We ran GFN1-xTB (tight binding) on ordered Sn0.25Ge0.5Si0.25 (I212121, No. 24) and found that its highest phonon frequency at q = 0 for the cell used in the calculation is 347.9 cm^-1 and its mixing enthalpy with respect to P-4m2 Ge3Si and P-4m2 Sn3Si is -152.0 meV atom⁻¹. When Ni_Ru in FeSi-type RuSi (P213, No. 198) (1/32 substitution) is calculated with PBE, the substitution energy E_sub is 0.5 eV. We ran LDA on a (10-11)-oriented surface of RhCo (R-3m, No. 166) (9.0 Å thin film) and found that its WF is 5.2 eV. When a (100)-oriented surface of CoCuAl (I4mm, No. 107) (7.2 Å thin film) is calculated with PBE, the WF is 4.3 eV. When the (111) surface of antifluorite Li2Se (Fm-3m) (13.7 Å film) is calculated with r2SCAN, the γ_surf is 0.3 J/m². We ran PBE on N substituting for O (4-fold site) in Sr2RuSnO6 (I4/m) (16.7% N) (remark: not the ground state) and found that its a is 5.675 Å, its c-axis length is 8.241 Å, its mean dopant–neighbour distance over the 2 closest atoms is 1.996 Å and its per-atom volume change ΔV/V_0 is 0.553 %. We ran LDA on a (110)-oriented surface of zircon (ZrSiO4) (4.6 Å thin film) and found that its average nearest-neighbor distance ⟨d_NN⟩ is 1.722 Å, its geometric slab thickness excluding atomic radii is 4.182 Å and its shortest interatomic distance is 1.640 Å. When GaAl2 (Immm, No. 71) is calculated with PBE, the atomic volume is 17 Å^3/atom. We ran PBE+D3(BJ) on a sheet of HfTeS2 (P21/m) (1 layer) and found that its average nearest-neighbor distance ⟨d_NN⟩ is 2.577 Å and its separation of the outermost nuclei along the surface normal is 6.631 Å. When P_O (site 1 of 3) in a sheet of MoO3 (8.33% P substitution) is calculated with PBEsol, the total spin magnetic moment of the cell is 1 μB and the maximum site-projected spin moment is 0.286 μB. When Li2CrO3 (C2/c) is calculated with MACE-MPA-0 (machine-learned potential), the atomic volume is 10 Å^3/atom. We ran PBEsol on ordered PdGe0.5Si0.5 (P21/m, No. 11) and found that its bulk modulus B is 156 GPa. We ran HSE06@PBE on a free-standing 2D crystal of hexagonal GaTe (P63/mmc, No. 194) (3 ML) and found that its calculated direct band gap is 1.566 eV. When GaTe (P63/mmc) is measured, the smallest direct gap is 1.45 eV (film, optical transmission). When α-CaF2 is calculated with PET-MAD-S 1.6 (machine-learned potential), the ΔE_f is -4.3 eV/atom. In the lab, it shows a formation enthalpy of -290.3 kcal/mol. We ran r2SCAN on V_Zn^× (site 2 of 5) in Cd2Zn5O7 (R3m, No. 160) (42-site supercell) and found that its maximum site-projected spin moment is 0.385 μB. When a sheet of Ge4H (with Br for the outermost H) is calculated with optB88-vdW (remark: doubtful), the WF is 5.6 eV. We ran PET-OMAD-S (machine-learned potential) on Cs4SnTe2S2 (Cmm2, No. 35) and found that its atomic volume is 43 Å^3/atom. We ran LDA on YScN2 (Pmmn, No. 59) and found that its bulk modulus B is 200 GPa. We ran PET-MAD-S 1.6 (machine-learned potential) on Ta4NbMoC6 (Cm, No. 8) and found that its isotropic shear modulus μ (Hill approximation) is 137.5 GPa, its VRH-averaged elastic modulus E is 350.1 GPa, its highest phonon frequency at q = 0 for the cell used in the calculation is 662.4 cm^-1, its Poisson's ratio from the Hill-averaged bulk and shear moduli is 0.273, its longitudinal sound speed in the polycrystalline material is 5.966 km s⁻¹ and its aggregate shear-wave velocity V_S is 3.336 km s⁻¹. We ran PBEsol on TiNiGeSi (Pmn21, No. 31) and found that its atomic volume is 13 Å^3/atom. We ran HSEsol on MgSiO3 (C2/m) and found that its calculated largest energy gap near the Fermi level is 6.174 eV and its calculated ε(lowest unoccupied) − ε(highest occupied) is 6.174 eV. When MgSiO3 (enstatite, Pbca) is measured, the band gap is 8.8 eV (300 K, normal-incidence specular reflectance). We ran LDA on V_Si^× (site 9 of 9) in ordered Ge0.1Si0.9 (Cm, No. 8) (in the silicon-rich limit, using a cell of 30 atoms) (remark: doubtful: it includes the strain energy of another functional's geometry) and found that its formation energy E_f is 3.3 eV. When V_S^× (site 3 of 3) in a sheet of ordered Sn0.75Si0.25S2 (24-site supercell) is calculated with HSE06@PBE (remark: doubtful), the E_vac − E_CBM is 5.0 eV. We ran PBE+D3(BJ) on a free-standing 2D crystal of VSnS3Se (P21/m, No. 11) (2 ML) and found that its WF is 5.6 eV. When TaNbC (P2/m, No. 10) (biaxially strained by +1% in the (001) plane ({10-10} in parent hexagonal indices)) is calculated with PBE, the density of states within about 0.4 eV of the Fermi energy is 0.377 states/eV per atom. When a (110)-oriented surface of zinc-blende CuCl (F-43m, No. 216) (13.4 Å thin film) is calculated with HSEsol (remark: doubtful: the cells may differ in a second way, such as a distortion that only some of them made, so their differences needn't come from the stated change), the E_vac − E_CBM is 3.8 eV. When TiTaAl4 (Amm2) is calculated with PBEsol, the a is 3.967 Å, the lattice parameter b is 3.897 Å, the c-axis length is 12.13 Å, the D_calc is 5.961 g/cm3, the average nearest-neighbor distance ⟨d_NN⟩ is 2.705 Å and the shortest interatomic distance is 2.692 Å. When a (010)-oriented surface of InAl3AsBi3 (Cm, No. 8) (8.9 Å thin film) is calculated with PBEsol, the average nearest-neighbor distance ⟨d_NN⟩ is 2.630 Å, the geometric slab thickness excluding atomic radii is 7.873 Å and the shortest interatomic distance is 2.454 Å. When a neutral Ga vacancy in β-GaS (P63/mmc) (under +1% of biaxial strain in the (0001) plane, 32-atom cell) is calculated with PBE+D3(BJ), the mean outward displacement of first-shell atoms from the defect site is 0.025 Å and the maximum atomic displacement in the host lattice is 0.894 Å. We ran optB88-vdW on a neutral N vacancy (next to 6 Zr) in TiZr2N3 (P-3m1) (24-atom cell, from the pure elements) (remark: doubtful: it includes the strain energy of another functional's geometry) and found that its formation energy E_f is 3.8 eV. We ran rigid-ion Morse (force field) on ordered Mg0.8Zn0.2O (I4/m, No. 87) and found that its frequency of the lowest Γ-point optical mode (negative values denote imaginary frequencies) is 199.5 cm^-1. When Ga_Ge in ordered PtGe0.5Si0.5 (Pmn21, No. 31) (1/8 substitution) is calculated with PBEsol, the density of states within about 0.4 eV of the Fermi energy is 0.249 states/eV per atom.